Simulation summary

Within DFT (r2SCAN), CeCoGe3 (I4mm) (+1% uniaxial strain along [100], other dimensions held) is found to have a density of electronic states g(E) within roughly 0.2 eV on either side of the Fermi level of 0.999 states/eV per atom, an energy difference ΔE with respect to the unstrained lattice of 1.097 meV atom⁻¹ and a uniaxial tensile stress (negative in compression) of 1.891 GPa.

GaB2NSb2 (P3m1) was studied in DFT (LDA), where its formation energy from the elements equals 0.05 eV per atom.

T′-lanthanum cuprate (biaxially strained by +3% in the (110) plane) was studied in DFT (PBEsol), where its computed bandgap equals 0.00 eV.

Within DFT (PBEsol), BaFeRhP2 (I-4m2) is found to have a c33 of 126.8 GPa, a c44 of 46.12 GPa, a Poisson's ratio (Voigt–Reuss–Hill average) of 0.252, a polycrystalline P-wave velocity of 5.238 km/s, a S-wave velocity of the polycrystalline material of 3.018 km/s and a Debye temperature Θ_D from the average sound velocity of 378.6 K.

Within DFT (r2SCAN), RuN2 (Pnnm) (at 3 GPa) (remark: without LO-TO splitting) is found to have a highest Γ-point phonon frequency of 1026 cm^-1.

TaTiSiC3 (P3m1) was studied in MACE-MPA-0 (machine-learned potential), where its mean atomic volume equals 12.5 Å3/atom.

ZrNb2Mn (Immm) was studied in DFT (PBEsol), where its density of electronic states g(E) within roughly 0.2 eV on either side of the Fermi level equals 0.801 states/eV per atom, its average band velocity magnitude at E_F equals 4.110 10⁵ m/s, its polycrystalline shear modulus in the Voigt-Reuss-Hill approximation equals 51.45 GPa, its E_VRH equals 140.4 GPa, its Poisson's ratio (Voigt–Reuss–Hill average) equals 0.365 and its polycrystalline P-wave velocity equals 5.397 km/s.

Within DFT (PBEsol), HfPt2Zn (P4/mmm) is found to have a mean atomic volume of 15.8 Å3/atom.

Mn5As (Cmmm) (on the lattice of Co5As) was studied in rev-vdW-DF2 (remark: doubtful), where its net spin moment equals 0.45 μB/atom.

Cd2I3Cl3 (C2) (+1% biaxial strain in the (001) plane) was studied in PET-OMAD-S (machine-learned potential), where its mean atomic volume equals 41.8 Å3/atom.

Mg4Ga2AsPN8 (Pm) was studied in DFT (r2SCAN), where its mean atomic volume equals 11.4 Å3/atom.

Within HSE06+D3(BJ), CdI2-type hafnium disulfide is found to have a computed direct band gap of 2.646 eV.

potassium metagallate (P6_3/mmc) was studied in DFT (r2SCAN), where its mean atomic volume equals 12.0 Å3/atom. Measurements on KGaO2 (Pbca) find a volume of 15.07 Å³/atom (diffraction).

Within PBEsol+U+D3(BJ)-ATM, CaV2O6 (C2/m) is found to have a ⟨ε_∞⟩ of 3.859 and a zero-frequency electronic refractive index (directional average) of 1.964.

Within rVV10, Ge3Sb2Se2Te4 (R3m) is found to have a formation energy from the elements of -0.12 eV per atom.

Fr2AgBiCl6 (Fm-3m) was studied in PET-MAD-S 1.6 (machine-learned potential), where its polycrystalline P-wave velocity equals 2.965 km/s, its S-wave velocity of the polycrystalline material equals 1.522 km/s and its Debye temperature Θ_D from the average sound velocity equals 160.7 K.